First-principles data

1. InAlPAs (space group Pm), +3% uniaxial strain along [010]: DFT (r2SCAN) directional harmonic mean hole mass ⟨1/m_h*⟩⁻¹ 0.252 m_0, strain-induced change in total energy 6.672 meV per atom, uniaxial stress (tension positive) 2.920 GPa
2. ZnPdO2 (space group Pmna): DFT (PBE) lattice parameter a 5.374 Å, unit cell dimension b 4.292 Å, unit-cell edge length c 4.361 Å, density ρ 6.728 g/cc, average distance from each atom to its closest neighbor 2.034 Å, shortest Zn–neighbor distance in the first coordination shell 2.041 Å
3. aluminum oxide chloride (space group Pmmn), -1% uniaxial strain along [100]: r2SCAN+rVV10 (remark: without LO-TO splitting) maximum zone-center phonon frequency (no LO-TO splitting) 823 cm⁻¹
4. silver manganese iron oxide AgMn₃Fe₂O₈ (space group R3m), at 3 GPa: RPBE net spin moment 1.1 Bohr magnetons per atom
5. Li₂Pd intermetallic (space group P6/mmm): DFT (PBE) mean atomic volume 14 A^3/atom [expt.: volume = 14.02 Å³/atom (diffraction)]
6. Ba2PbTiO6 (space group Pmm2), -2.4% uniaxial strain along [100]: revTPSS calculated band gap E_g 0.5 eV
7. cadmium gallium oxide (space group Cc): HSE06@PBE calculated band gap E_g 2.7 eV [expt.: CdGa2O4 (Fd-3m): band gap = 3.5 eV (powder, diffuse reflectance)]
8. KNbO3 (space group Amm2): optB88-vdW enthalpy of formation -2.9 eV per atom [expt.: formation enthalpy = -1336 kJ/mol, or -2.769 eV/atom (orthorhombic perovskite, powder, 298 K, oxide melt solution calorimetry with thermochemical cycle)]